Simulation summary

Measurements on unstrained SiC (F-43m) find a volume of 10.35 Å³/atom (diffraction). We ran PBE+D3 on 3C-SiC in F-43m (+3% biaxial strain in the (111) plane) and found that its average volume per atom is 11 Å^3/atom.